Calculated properties

Task: estimate the r²SCAN+rVV10 result for Cd2P3Cl (space group C2/c).
Answer: mean atomic volume 22.2 Å^3/atom
When Cd2P3Cl (Cc) is measured, the volume is 22.13 Å³/atom (diffraction).

Q: What does r²SCAN+rVV10 give for Ti2CH2 (space group P-3m1)?
A: The mean atomic volume is 8.3 Å^3/atom.

Task: estimate the r²SCAN+rVV10 result for LaRhBe4Si2 (space group P4/mmm).
Answer: mean atomic volume 14.5 Å^3/atom

Task: estimate the r²SCAN result for Na3Mg2TaO6 (space group C2/m).
Answer: mean atomic volume 10.9 Å^3/atom

Task: estimate the r²SCAN+rVV10 result for ZnCl2 (space group P3121).
Answer: mean atomic volume 24.1 Å^3/atom
In the lab, ZnCl2 (P21/c) shows a volume of 25.33 Å³/atom (diffraction).

Task: estimate the r²SCAN result for Th6PtAu2 (space group P-62m).
Answer: mean atomic volume 27.5 Å^3/atom

Task: estimate the r²SCAN result for Cs2Se3S2 (space group Cmc21).
Answer: mean atomic volume 33.1 Å^3/atom

Task: estimate the r²SCAN+rVV10 result for BeV2O6 (space group C2).
Answer: mean atomic volume 11.3 Å^3/atom

Q: What does r²SCAN give for ScMo3B6 (space group Amm2)?
A: The mean atomic volume is 9.6 Å^3/atom.

Task: estimate the r²SCAN result for NaMnP (space group P4/nmm).
Answer: mean atomic volume 18.7 Å^3/atom

Q: What does r²SCAN+rVV10 give for Li4HgP2 (space group R-3m)?
A: The mean atomic volume is 18.8 Å^3/atom.

Task: estimate the r²SCAN result for Zr2Au (space group I4/mmm).
Answer: mean atomic volume 21.1 Å^3/atom
Experiment gives it a volume of 20.52 Å³/atom (diffraction).

Task: estimate the r²SCAN result for CaLaSi2H2 (space group Amm2).
Answer: mean atomic volume 17.4 Å^3/atom

Q: What does HSE give for Mg2H2Te (space group P-3m1)?
A: The mean atomic volume is 16.8 Å^3/atom.

Task: estimate the r²SCAN result for Ba9H4F14 (space group I4mm).
Answer: mean atomic volume 20.0 Å^3/atom

Task: estimate the GGA-PBEsol result for ZrNiP (space group Pnma).
Answer: mean atomic volume 13.8 Å^3/atom

Q: What does r²SCAN give for Tl2MgSe2 (space group P-3m1)?
A: The mean atomic volume is 28.3 Å^3/atom.

Q: What does r²SCAN give for ZrRuSn (space group P-62m)?
A: The mean atomic volume is 18.8 Å^3/atom.

Task: estimate the r²SCAN+rVV10 result for SiSeS (space group I2_12_12_1).
Answer: mean atomic volume 23.7 Å^3/atom

Q: What does GGA-PBEsol give for RhIrGa2 (space group Fm-3m)?
A: The mean atomic volume is 13.6 Å^3/atom.

Task: estimate the GGA-PBEsol result for OsSiS (space group Pmn2_1).
Answer: mean atomic volume 15.0 Å^3/atom

Task: estimate the r²SCAN result for ZnO2 (space group Pa-3).
Answer: mean atomic volume 9.6 Å^3/atom

Task: estimate the r²SCAN result for YRhGa (space group Pnma).
Answer: mean atomic volume 18.8 Å^3/atom

Task: estimate the HSE result for LiSbS2 (space group Cc).
Answer: mean atomic volume 22.1 Å^3/atom